DFT results

LDA+U predicts that MnCl2 (C2/m, no. 12) has a maximum local spin moment of 4.557 μB.

PBE predicts that ordered AlP0.25As0.75 (Amm2, no. 38) (on the lattice of Ga4PAs3) has a calculated band-gap energy of 1.35 eV.

r2SCAN predicts that GaSc5N6 (P-3m1, no. 164) has a ΔH_f of -1.85 eV atom⁻¹.

AM05 gives SnNiCuAg (R3m, no. 160) a density of electronic states g(E) within roughly 0.2 eV on either side of the Fermi level of 0.414 states/eV per atom.

WC predicts that TiCu (Pm-3m, no. 221) (on the lattice of CuZr) has a calculated band-gap energy of 0.00 eV.

Experiment gives Hf0.5Ti0.5O2 (Pbcn) a density of 7.21 g/cm³. PBE gives ordered Hf0.5Ti0.5O2 (Pmn21, no. 31) a unit cell dimension a of 3.118 angstrom, a lattice parameter b of 9.486 angstrom, a unit-cell parameter c of 4.737 angstrom, a D_calc of 6.882 g/cm³, a mean distance to the closest neighbouring atom of 2.003 angstrom and a minimum first-shell coordination distance d_min of Hf of 2.066 angstrom.

PET-OMAD-S (machine-learned potential) gives ordered Ga1.5Al0.5NSb (Pmm2, no. 25) a bulk modulus of 76 GPa.

HSE06@PBE predicts that BIn2N3 (P3m1, no. 156) has a calculated band-gap energy of 1.27 eV.

LDA predicts that PdNa2C2 (P-3m1, no. 164) has an elastic stiffness coefficient c33 of 418.1 GPa, an elastic stiffness coefficient c44 of 10.02 GPa, a Hill-averaged Poisson ratio of 0.314, a longitudinal sound speed in the polycrystalline material of 4.997 km s⁻¹, a transverse wave speed c_T in a polycrystalline solid of 2.602 km s⁻¹ and a Debye temperature from elastic constants of 337.4 K.

PBEsol gives TiTaO4 (Pmmm, no. 47) (remark: doubtful) a ΔH_f of -2.92 eV atom⁻¹.

MACE-MPA-0 (machine-learned potential) predicts that MnTaB4 (R3m, no. 160) (remark: without LO-TO splitting) has a highest-frequency Γ mode without LO–TO splitting of 925 cm⁻¹.

PBEsol gives LaSO (Cmce, no. 64) (+0.75% uniaxial strain along [100]) a d_max from La to its first coordination shell of 2.402 angstrom and an average lateral strain of -0.189 %.

GLLB-SC gives Hg6Si2O7 (C2/m, no. 12) (+2% biaxial strain in the (010) plane) a calculated band-gap energy of 1.76 eV.

When Si0.5Ge0.5 (alloy, amorphous) is measured, the optical gap is 1.43 eV (film, hydrogenated a-Si,Ge:H, about 50 at.% Ge, magnetron sputtered, Tauc plot). r2SCAN predicts that zinc blende Si0.5Ge0.5 has a calculated band-gap energy of 0.78 eV.

optB88-vdW gives GaInScN3 (Imm2, no. 44) a hole effective mass (harmonic mean over directions) of 0.816 m_0, a Voigt–Reuss–Hill shear modulus of 51.30 GPa, an aggregate Young's modulus Y (VRH) of 136.6 GPa, a Hill-averaged Poisson ratio of 0.331 and a longitudinal sound speed in the polycrystalline material of 6.210 km s⁻¹.

PBEsol predicts that Pb2ZrSnO6 (Fm-3m) has a ΔH_f of -1.98 eV atom⁻¹.

r2SCAN gives TiSiO4 (P-3m1, no. 164) a ΔH_f of -3.03 eV atom⁻¹.

PBE predicts that InSnCuAu (P3m1, no. 156) has a Drude plasma energy ħω_p averaged over directions of 7.241 eV, a Drude ħω_p (ab-plane component) of 7.627 eV, a c-axis unscreened plasma energy of 6.399 eV, a mean ρ_0 × λ over crystal directions of 10.33 10⁻¹⁶ Ω m², a ρλ perpendicular to the c-axis of 9.628 10⁻¹⁶ Ω m² and a ρ_0λ along c of 12.08 10⁻¹⁶ Ω m².

SevenNet-l3i5 (machine-learned potential) gives C15 Pt2Ca (Fd-3m, no. 227) (at 1.5 GPa) a volume of 19.0 A^3/atom.

LDA predicts that MgGeSi2N4 (I-4, no. 82) has a volume of 11.2 A^3/atom.

MACE-MPA-0 (machine-learned potential) predicts that ordered Ge0.875Si0.125 (Cm, no. 8) has a volume of 23.1 A^3/atom.

PET-OMat-S (machine-learned potential) gives cubic TiBaO3 a total energy with respect to the R3m structure of 15.35 meV atom⁻¹.

PBE gives Ga8Zr (I4/mmm, no. 139) a density of electronic states g(E) within roughly 0.2 eV on either side of the Fermi level of 0.573 states/eV per atom.

LDA predicts that Ge2Si (I-4m2) (+2% biaxial strain in the (001) plane) has a lowest zone-centre optic mode frequency (negative when imaginary) of 81.64 cm⁻¹.

Experiment gives unstrained Se (trigonal selenium, P3121) a highest zone-centre phonon of 237 cm⁻¹ (single crystal, A1, Raman). LDA gives trigonal Se (P3221, no. 154) (-2.4% biaxial strain in the (0001) plane) (remark: without LO-TO splitting) a highest-frequency Γ mode without LO–TO splitting of 193 cm⁻¹.

PBE predicts that In3AlP4 (P-43m) (+2.4% biaxial strain in the (001) plane) has a volume of 25.6 A^3/atom.

RPBE gives ordered Hf0.375Ti0.625N (P2/m, no. 10) a calculated band-gap energy of 0.00 eV.

r2SCAN gives Al2CaSi2 (P-3m1, no. 164) (on the lattice of SrAl2Si2) a mean distance to the closest neighbouring atom of 2.658 angstrom and a mean distance between the calcium site and the 6 closest atoms of 3.154 angstrom.

PBEsol gives ordered Al0.5Ga0.5Bi (P-4m2, no. 115) a volume of 27.0 A^3/atom.

rSCAN gives NdO2 (Fm-3m) (at 4 GPa) a density of electronic states g(E) within roughly 0.2 eV on either side of the Fermi level of 1.739 states/eV per atom, an average band velocity magnitude at E_F of 0.894 10⁵ m/s, a spin polarization ratio near the Fermi energy of 99.93 % and a maximum local spin moment of 2.205 μB.

When ZrCl4 (P2/c) is measured, the volume is 27.82 Å³/atom (diffraction). PET-OMat-S+D3(BJ) (machine-learned potential) predicts that ZrCl4 (C2/c, no. 15) has a volume of 27.4 A^3/atom.

PBE gives SrPbCl4 (R-3m) (+1.5% uniaxial strain along [11-20]) (remark: without LO-TO splitting) a highest-frequency Γ mode without LO–TO splitting of 173 cm⁻¹.